rhombohedral ordered Cd₀.₈Hg₀.₂S₀.₆Te₀.₄ (#160) (sheared by +2.25% between the [11-20] and [1-100] axes) was studied in HISS, where its calculated lowest direct bandgap equals 0.587 eV, its strain energy Es equals 1.079 meV/atom and its τ equals 0.508 GPa.
MgGa2Se2Te2 (C2) (+2% biaxial strain in the (100) plane) was studied in r²SCAN (remark: without LO-TO splitting), where its ω_max(Γ) equals 260 cm^-1.
Within HSE06, orthorhombic hafnium oxide (HfO₂) (#29) is found to have a calculated lowest direct bandgap of 6.253 eV. Experiment gives HfO2 (monoclinic, P21/c) a smallest direct gap of 5.61 eV (powder, 300 K, diffuse reflectance).
rhombohedral SbGaSSe₂ (#160) was studied in PBEsol+D3, where its lowest ω_opt(Γ) (< 0 if imaginary) equals 24.37 cm^-1.
Within HSE06, Cu6InSn (Fm-3m) (on the lattice of Ag6InSn) is found to have a calculated energy band gap of 0.0 eV.
Within vdW-DF3-opt1, Ni3AgAu2In6 (R-3) (+1.5% biaxial strain in the (0001) plane) is found to have a D(E) averaged from about 0.4 eV below to about 0.4 eV above EF of 0.466 states/eV per atom.
Within PBEsol, Cs2InSb (Amm2) is found to have an E_f of -0.3 eV atom⁻¹.
monoclinic ordered In₀.₇₅Ga₀.₂₅Sb₀.₅As₀.₅ (#8) was studied in SevenNet-l3i5 (machine-learned potential), where its G_Hill equals 17.10 GPa, its VRH Young's modulus equals 45.23 GPa, its maximum zone-centre phonon frequency ω_max of the modelled cell equals 210.4 cm^-1, its Poisson's ratio νH in the Hill approximation equals 0.323, its Vickers hardness (empirical model) equals 2.582 GPa and its speed of sound (longitudinal, polycrystalline) equals 3.495 km/s.
orthorhombic ordered Sc₀.₇₅Ga₀.₂₅N (#47) was studied in PBEsol, where its V/N equals 11 Å³ per atom.
cubic intermetallic ScZrRuRh (#216) was studied in PBEsol, where its compression modulus equals 176 GPa.
Within PBEsol, cubic Ag₃AsO₄ (#218) ((001) biaxial strain, ε = +2%) is found to have a calculated energy band gap of 0.0 eV. In experiments on unstrained Ag3AsO4 (P-43n), the band gap is 1.55 eV (powder, diffuse reflectance).
Within LDA, cubic GeH₄ (#217) is found to have a V/N of 12 Å³ per atom.
Within HSE06, HfAgCuIn (F-43m) is found to have a D(E) averaged from about 0.2 eV below to about 0.2 eV above EF of 0.319 states/eV per atom and an average Fermi velocity of 7.627 10⁵ m/s.
cubic intermetallic Pd₇Cu (#225) was studied in PET-OMat-S (machine-learned potential), where its E_f equals 0.0 eV atom⁻¹.
Within DD-PBE0, rhombohedral cesium indium sulfide (CsInS₂) (#166) is found to have a calculated energy band gap of 3.1 eV.
Within HSE06, tetragonal ordered Mg₀.₅Cd₀.₅S (#141) is found to have an E_f of -1.1 eV atom⁻¹.
Within PBEsol, monoclinic zinc molybdenum oxide (ZnMoO₄) (#14) (ε_biax = -1.5% in the (001) plane, all other strains zero) is found to have a mean electronic dielectric constant ε∞ of 2.461 and a long-wavelength index of refraction (isotropic average) of 1.569.
Within r²SCAN, Ga5PAs3Sb (R3m) is found to have a V/N of 23 Å³ per atom.
Within MACE-MPA-0 (machine-learned potential), B19 MoIr (#51) (-1% uniaxial strain parallel to [001]) is found to have a strain energy Es of 2.348 meV/atom and a stress along the uniaxial loading direction (positive for tension) of -5.093 GPa.
Within PBEsol, orthorhombic ordered In₀.₄Ga₀.₆P₀.₄As₀.₆ (#44) ((001) biaxial strain, ε = -2%) is found to have a strain energy Es of 6.333 meV/atom and a mean in-plane stress σ∥ (positive = tensile) of -2.196 GPa.
Within N12, trigonal lead cadmium tin sulfide (Pb₄CdSnS₆) (#164) is found to have a harmonic mean of the directional hole effective masses of 0.248 m_0.
Within HSE06, Na2ScAsS4 (P2/m) (on the lattice of Na2ScSbS4) is found to have a calculated lowest direct bandgap of 2.305 eV.
Within r²SCAN, Ti3C (R-3c) (on the lattice of Ti3O) (remark: without LO-TO splitting) is found to have an ω_max(Γ) of 661 cm^-1.
monoclinic NbTeS (#10) was studied in LDA (VWN), where its D(E) averaged from about 0.4 eV below to about 0.4 eV above EF equals 0.555 states/eV per atom.